First-principles data

GGA-PBE gives cubic ordered W₀.₅Mo₀.₅O₃ (#225) (remark: doubtful: the gap is so narrow that the bands may be inverted) a conduction-band effective mass of 0.22 mₑ.
GGA-PBEsol predicts that trigonal Sn₂Zn₂S₃Se (#156) has a density of 4.357 g/cm^3, a mean NN distance of 2.454 Å, a lattice parameter a of 3.814 Å, a lattice constant c of 16.44 Å and a ⟨d_NN⟩ (Sn site, 4-fold coordination) of 2.899 Å.
PBE+D3(BJ) gives hexagonal titanium(IV) sulfide (TiS₂) (#194) a density of 3.385 g/cm^3, a mean NN distance of 2.428 Å, a lattice parameter a of 3.308 Å, a lattice constant c of 11.60 Å and a minimum Ti–neighbor distance d_min of 2.428 Å. Measurements on TiS2 (P-3m1) find a density of 3.22 g/cm³ (293 K).
PET-OMAD-S (machine-learned potential) gives cubic aluminum arsenide (AlAs) (#205) a Vickers hardness H_V from an empirical formula of 5.780 GPa, an isotropic aggregate V_P of 5.404 km s⁻¹, a polycrystalline transverse sound velocity of 3.081 km s⁻¹ and a Debye temperature from elastic constants of 369.6 K. Experimentally, AlAs (F-43m) has a microindentation hardness of 4.8 GPa and a longitudinal speed of sound of 5.7 km/s (approximate, derived from GaAs/AlAs superlattice line frequencies with elastic model, along growth axis, Raman folded acoustic phonons). Experimentally, AlAs (sphalerite, F-43m) has a Debye temperature of 417 K.
LDA gives WO3 (Pm-3m) a theoretical E_g (direct) of 1.628 eV. Experimentally, WO3 (P21/c) has a smallest direct gap of 3.5 eV (direct optical gap, photoelectrochemical).
r²SCAN predicts that B2 HfCo (Pm-3m) (remark: doubtful) has a density of states within about 0.2 eV of the Fermi energy of 0.397 states/eV per atom, a ⟨v_F⟩ of 5.632 10⁵ m/s and a spin polarization ratio near the Fermi energy of 63.61 %.
GGA-PBE predicts that rhombohedral AlGaZnO₄ (#160) has an atomic volume of 10.7 Å3/atom.
r²SCAN gives Ag3Mo (Fm-3m) (remark: not the ground state; doubtful: the cell isn't fully relaxed) a magnetic moment of 0.03 μB per atom.
PET-OMat-S (machine-learned potential) predicts that Pb2Ag2CTe (P-6m2) has an enthalpy of formation of 0.73 eV/atom.
r²SCAN predicts that orthorhombic La₃PbVO₈ (#63) has a magnetic moment of 0.00 μB per atom.
GGA-PBEsol predicts that ScMg2Se3F (P-6m2) (+3% biaxial strain in the (0001) plane) has a theoretical VBM–CBM gap of 1.43 eV.
revPBE predicts that BaAg2SnS4 (I222) has an atomic volume of 27.4 Å3/atom. In the lab, it shows a volume of 24.78 Å³/atom (diffraction).
GGA-PBE gives a sheet of InSbTe₃ (remark: doubtful) an ionization potential (IP) of 4.79 eV.
Stillinger-Weber (force field) predicts that a sheet of Mo₃S₄Te₂ (uniaxially strained by -1.6% along a shortest lattice vector) has an energy relative to the unstrained structure of 2.042 meV/atom and a σ_2D (uniaxial, tensile positive) of -1.321 N/m.
PET-MAD-S 1.6 (machine-learned potential) gives TiNbSi4 (P21/m) a lowest zone-centre optic mode frequency (negative when imaginary) of 148.5 cm^-1.
MACE-MPA-0 (machine-learned potential) predicts that Ga2PAs (P-4m2) (+1.5% shear strain between [110] and [001]) has an energy relative to the unstrained structure of 0.790 meV/atom and a shear stress τ of 0.758 GPa.